First-principles data

At the PBEsol level, AlLu3C2F4 in Cm (on the lattice of Lu3ScC2F4) (remark: without LO-TO splitting) shows a maximum zone-center phonon frequency (no LO-TO splitting) of 684 1/cm.
According to PET-MAD-S 1.6 (machine-learned potential), BiPb2Zn2AsSb2 in P1 has a compression modulus of 44 GPa.
According to PET-OMat-S (machine-learned potential), the beryllium manganese oxide BeMn3O6 in R3 (remark: without LO-TO splitting) has a maximum zone-center phonon frequency (no LO-TO splitting) of 813 1/cm.
At the HSE06 level, the silver copper tin sulfide Ag2CuSnS4 in I-4 (remark: without LO-TO splitting) shows a maximum zone-center phonon frequency (no LO-TO splitting) of 340 1/cm.
According to r2SCAN+SOC, Hf4CN3 in Cmmm has an atomic volume of 11.8 Å3/atom.
At the PBEsol level, Mg3Cs2SiAs4 in C222 shows a compression modulus of 25 GPa.
According to r2SCAN, ordered BeCdSe1.5S0.5 in Cm has a heat of formation of -0.82 eV per atom.
At the r2SCAN+SOC level, Ta3ZrW2 in P4/mmm (+3% uniaxial strain along [001], other dimensions held) shows a N(E) within ~0.2 eV of EF of 0.924 states/eV per atom, a total energy per atom referenced to zero strain of 12.57 meV/atom and a uniaxial stress σ (positive in tension) of 7.343 GPa.
At the r2SCAN+D3(BJ) level, SrAg2GaIn in Imm2 shows an atomic volume of 23.1 Å3/atom.
At the optB88-vdW level, the calcium scandium antimonide CaScSb in P4/nmm shows a N(E) within ~0.2 eV of EF of 1.073 states/eV per atom.
At the r2SCAN level, Mg2Zn2S3Se in P3m1 (remark: without LO-TO splitting) shows a maximum zone-center phonon frequency (no LO-TO splitting) of 390 1/cm.
According to CHGNet 0.3.0+D3(BJ) (machine-learned potential), SO2 in P21 (at 3 GPa) has an atomic volume of 13.3 Å3/atom. In the lab, SO2 (Aea2) at ambient pressure shows a volume of 18.45 Å³/atom (143 K, diffraction).
According to r2SCAN+rVV10, antiperovskite Mn4N (+1% uniaxial strain along [001]) has a N(E) within ~0.2 eV of EF of 0.850 states/eV per atom, a spin polarization ratio near the Fermi energy of -63.56 %, a largest single-site spin moment (m_max) of 3.892 μ_B, a total energy per atom referenced to zero strain of 0.431 meV/atom and a uniaxial stress σ (positive in tension) of 1.114 GPa. Measurements on unstrained Mn4N (Pm-3m) find an ordered moment of 0.9 μB (for Mn, face-centre Mn site, antiparallel to corner Mn).
At the PBEsol level, Ga5P2Sb3 in I-4m2 shows a GH of 36.30 GPa, a Young's modulus E in the Hill approximation of 90.99 GPa, a single-crystal elastic constant C11 of 115.5 GPa, a single-crystal elastic constant C12 of 25.12 GPa, a single-crystal elastic constant C13 of 43.87 GPa and a single-crystal elastic constant C33 of 96.78 GPa.
At the DD-RSH-CAM level, BeZnS2 in Cm shows a calculated band gap of 4.76 eV.
At the r2SCAN level, the barium lanthanum tantalum oxide Ba2LaTaO6 in Fm-3m (remark: without LO-TO splitting) shows a maximum zone-center phonon frequency (no LO-TO splitting) of 825 1/cm.
According to HISS+SOC, AgLaCaSeTe2 in Cmcm has a calculated direct gap Eg,dir of 1.858 eV and a directional harmonic mean hole mass ⟨1/mh*⟩⁻¹ of 0.406 m0.
According to PBEsol, the potassium vanadium oxide K3VO4 in I-42m (+2% biaxial strain in the (001) plane) has an εs of 7.3.
At the LDA level, Ge2As2O in Cmc21 (remark: without LO-TO splitting) shows a maximum zone-center phonon frequency (no LO-TO splitting) of 626 1/cm.
According to optB88-vdW, Ga7N3Sb4 in R3 has a N(E) within ~0.4 eV of EF of 0.197 states/eV per atom.
According to SCAN, ordered HgGeP1.5Sb0.5 in C2 (remark: doubtful: it includes the strain energy of another functional's geometry) has a heat of formation of 0.04 eV per atom.
According to r2SCAN+D3(BJ), the V-Ga compound V2Ga in I4/mmm (on the lattice of V2Al) has a (ρλ)_c of 42.34 10⁻¹⁶ Ω m².
According to r2SCAN, the Cr-Co-Ni compound CrCo3Ni in Cm (remark: doubtful) has an average bond length from Co to its 12 closest atoms of 2.499 angstrom and an average bond length from Ni to its 12 closest atoms of 2.501 angstrom.
At the r2SCAN+rVV10+SOC level, Pt4HfSe9Te in P3m1 (+2.4% biaxial strain in the (0001) plane) shows an atomic volume of 22.6 Å3/atom.
At the PBEsol level, the hafnium aluminum boride Hf3Al2B4 in R32 shows an atomic volume of 12.2 Å3/atom.
At the MACE-MPA-0 (machine-learned potential) level, LaPtSb in P63mc shows a single-crystal elastic constant C44 of 36.91 GPa, a ν (Hill average) of 0.326, a speed of sound (longitudinal, polycrystalline) of 3.635 km s⁻¹, a polycrystalline shear wave velocity of 1.847 km s⁻¹ and a θD from elastic constants of 208.0 K.
At the HSE06+D3(BJ) level, PtClBr3 in Cc shows an atomic volume of 26.1 Å3/atom.
At the LDA level, the Ag-Al compound Ag5Al in P4/mmm (+1.5% uniaxial strain along [100], other dimensions held) shows a N(E) within ~0.2 eV of EF of 0.282 states/eV per atom, a total energy per atom referenced to zero strain of 1.746 meV/atom and a uniaxial stress σ (positive in tension) of 2.428 GPa.
At the HSE06 level, the indium aluminum arsenide In2AlAs3 in Cm shows a N(E) within ~0.2 eV of EF of 0.319 states/eV per atom.
At the HSE06 level, Zr2RuVN4 in P3m1 (remark: doubtful: it includes the strain energy of another functional's geometry) shows a heat of formation of -0.76 eV per atom.
At the HSEsol level, Pt2CuLi in Fm-3m shows an atomic volume of 12.7 Å3/atom.
At the HISS+SOC level, ordered Ga0.25Al0.75As0.5Sb0.5 in P3m1 (+3.38% shear strain between [0001] and [11-20]) shows a calculated band gap of 0.51 eV.